{"compound": "monoclinic Cl4 Cr1 Fe1", "space_group": "Cm", "system": "(001) biaxial strain, ε = -1.2%", "method": "rev-vdW-DF2", "longest center-to-vertex distance in the Fe coordination polyhedron [Å]": 2.487, "out-of-plane strain ε_⊥ for the (001) orientation [%]": 0.873}
{"compound": "rhombohedral As1 Cr1 Cu1 I1", "space_group": "R3m", "system": "(0001) biaxial strain, ε = +1%", "method": "DFT (PBE)", "computed band-gap energy [eV]": 0.00}
{"compound": "WCo3PtNi3", "space_group": "P-4m2", "method": "MACE-MPA-0 (machine-learned potential)", "isotropic shear modulus μ (Hill approximation) [GPa]": 111.7, "modulus of elasticity (Hill average) [GPa]": 286.1, "elastic modulus C11 [GPa]": 321.7, "elastic modulus C12 [GPa]": 171.6, "elastic modulus C13 [GPa]": 163.6, "elastic modulus C33 [GPa]": 317.7}
{"compound": "shandite Co3Sn2S2", "system": "(0001) biaxial strain, ε = -0.5%", "lab value": "unstrained Co3Sn2S2 (R-3m): volume 15.54 Å³/atom (diffraction)", "method": "MACE-MPA-0 (machine-learned potential)", "volume per atom [A^3/atom]": 15.4}
{"compound": "rhombohedral Bi1 Ni1 O3", "space_group": "R3c", "system": "(0001) biaxial strain, ε = +0.5%", "method": "DFT (PBEsol)", "unit-cell parameter a [Å]": 5.452, "cell length c [Å]": 12.99, "calculated density [g cm⁻³]": 9.406, "mean nearest-neighbour distance [Å]": 2.027, "min. Bi–1NN distance [Å]": 2.371, "longest center-to-vertex distance in the Bi coordination polyhedron [Å]": 2.392}
{"compound": "cubic C1 Ge7 Si8", "space_group": "F-43m", "system": "(001) biaxial strain, ε = +2%", "method": "DFT (PBEsol)", "remark": "doubtful", "strain energy per atom [meV/atom]": 6.917}
{"compound": "rhombohedral Al1 As1 P1 Sb1", "space_group": "R3m", "method": "DFT (r2SCAN)", "formation energy [eV/atom]": -0.13}
{"compound": "trigonal ordered In0.5Al0.5N", "space_group": "P3m1", "method": "DFT (PBE)", "calculated density [g cm⁻³]": 5.315, "mean nearest-neighbour distance [Å]": 1.987, "unit-cell parameter a [Å]": 3.344, "cell length c [Å]": 10.96, "average distance from the In site to its 4 nearest neighbors [Å]": 2.132}
{"compound": "trigonal ordered In0.5Ga0.5P0.5As0.5", "space_group": "P3m1", "system": "uniaxial [0001] strain of +2.25%", "method": "DFT-LDA", "remark": "without LO-TO splitting", "highest-frequency Γ mode without LO–TO splitting [1/cm]": 334}
{"compound": "orthorhombic Ag4 Cu1 Ni1 Sn2", "space_group": "Pmm2", "method": "DFT (r2SCAN)", "formation energy [eV/atom]": 0.10}
{"compound": "orthorhombic Co1 Fe1", "space_group": "Pmm2", "lab value": "Co1 Fe1 (Pm-3m): volume 11.66 Å³/atom (diffraction)", "method": "DFT (PBEsol)", "volume per atom [A^3/atom]": 10.9}
{"compound": "rhombohedral Ag1 Al1 Ga1", "space_group": "R-3m", "method": "DFT (PBEsol)", "volume per atom [A^3/atom]": 18.5}
{"compound": "orthorhombic Al5 As6 Ga1", "space_group": "Pmm2", "system": "uniaxial [010] strain of +1%", "method": "DFT (PBEsol)", "harmonic average of the effective mass of holes over crystal directions [m₀]": 0.205, "strain energy per atom [meV/atom]": 0.728, "σ (uniaxial, tension positive) [GPa]": 1.037}
{"compound": "orthorhombic Ge4 Si1 Sn1", "space_group": "Imm2", "system": "+2% biaxial strain in (001), no Poisson relaxation", "method": "DFT (PBEsol)", "remark": "doubtful", "strain energy per atom [meV/atom]": 8.263}
{"compound": "rhombohedral Cl2 P2 Sc1 Ta1", "space_group": "R-3m", "method": "DFT (r2SCAN)", "density of states within about 0.2 eV of the Fermi energy [states/eV per atom]": 0.485}
{"compound": "rock-salt SiC", "space_group": "Fm-3m", "method": "DFT (r2SCAN)", "electronic DOS g(E_F) [states/eV per atom]": 0.110, "energy relative to the R3m phase [meV/atom]": 824.1}
{"compound": "tetragonal Co1 Li2 Ni1 O4", "space_group": "I-4m2", "method": "DFT (PBE)", "remark": "doubtful: it includes the strain energy of another functional's geometry", "energy relative to the Imma phase (form 1) [meV/atom]": 78.51}
{"compound": "AuIn", "space_group": "P4/mmm", "method": "DFT (PBE)", "volume per atom [A^3/atom]": 21.5}
{"compound": "Cs2RbBiF6", "space_group": "Fm-3m", "system": "+1.6% biaxial strain in the (001) plane", "lab value": "unstrained Cs2RbBiF6 (Fm-3m): volume 22.96 Å³/atom (diffraction)", "method": "PET-OMat-S (machine-learned potential)", "volume per atom [A^3/atom]": 25.4}
{"compound": "ScPt3", "space_group": "Pm-3m", "system": "on the lattice of ScGa3", "method": "r2SCAN+rVV10", "bulk modulus B [GPa]": 162}
{"compound": "orthorhombic In1 S1", "space_group": "Pnnm", "system": "starting from the P21/c structure", "lab value": "band gap 2.07 eV (β, orthorhombic, indirect)", "method": "DFT (PBE)", "computed band-gap energy [eV]": 1.45}
{"compound": "trigonal O8 Si2 Sn1 Ti1", "space_group": "P3", "method": "GW (G₀W₀@PBE)", "computed E_g^dir [eV]": 6.430}
{"compound": "WMoSe2Te2", "space_group": "P-6m2", "method": "hybrid DFT (HSE06)", "computed E_g^dir [eV]": 0.864}
{"compound": "wurtzite MgTe", "space_group": "P63mc", "system": "+1% uniaxial strain along [1-100]", "method": "DFT (PBEsol)", "harmonic average of the effective mass of holes over crystal directions [m₀]": 0.443, "strain energy per atom [meV/atom]": 0.326, "σ (uniaxial, tension positive) [GPa]": 0.320}
{"compound": "BaSe3", "space_group": "P-421m", "system": "+2.25% biaxial strain in the (001) plane", "method": "DFT (PBEsol)", "remark": "without LO-TO splitting", "highest-frequency Γ mode without LO–TO splitting [1/cm]": 238}
{"compound": "trigonal Hf1 S1 Se1", "space_group": "P-3m1", "system": "(0001) biaxial strain, ε = -1.5%", "method": "r2SCAN+rVV10", "effective mass of electrons [m₀]": 0.48}
{"compound": "orthorhombic Ir1 O8 Ru3", "space_group": "Cmmm", "method": "DFT (PBE)", "bulk modulus B [GPa]": 260}
{"compound": "L12 TiPt3", "space_group": "Pm-3m", "method": "DFT-LDA", "remark": "doubtful", "density of states within about 0.2 eV of the Fermi energy [states/eV per atom]": 0.394, "average Fermi velocity [10⁵ m/s]": 2.518}
{"compound": "tetragonal S1 Si1 Zr1", "space_group": "P4/nmm", "lab value": "volume 16.86 Å³/atom (diffraction)", "method": "DFT (PBE)", "volume per atom [A^3/atom]": 17.1}
{"compound": "orthorhombic Ba1 Ge1", "space_group": "Cmcm", "lab value": "volume 32.45 Å³/atom (diffraction)", "method": "PET-OMat-S (machine-learned potential)", "volume per atom [A^3/atom]": 34.1}
{"compound": "FePt", "space_group": "R-3m", "lab value": "FePt (chemically ordered): ordered moment 2.8 μB (for Fe, neutron diffraction)", "method": "r2SCAN+rVV10", "density of states within about 0.2 eV of the Fermi energy [states/eV per atom]": 0.708, "average Fermi velocity [10⁵ m/s]": 4.912, "spin polarization P close to the Fermi level [%]": -53.83, "largest local magnetic moment (spin contribution) [μB]": 3.072}
{"compound": "tetragonal ordered YSc0.5Al0.5N2", "space_group": "P4mm", "method": "PET-OMAD-S (machine-learned potential)", "softest optical mode frequency at q = 0 (negative if unstable) [1/cm]": -254.0}